* NiCoFe in #44: DFT (LDA) magnetic moment per atom 1.6 μ_B/atom [measured: Fe0.333Co0.333Ni0.333 (alloy, Fm-3m): saturation moment per atom 1.702 μB (5 K, SQUID magnetometry)]
* CoIn$_3$Li$_4$O$_8$ in #12: PBE+U magnetic moment per atom 0.0 μ_B/atom
* CoCuAg2 in P4/mmm: DFT (LDA) magnetic moment per atom 0.4 μ_B/atom
* MnIr in #65: WC (remark: not the ground state) magnetic moment per atom 1.8 μ_B/atom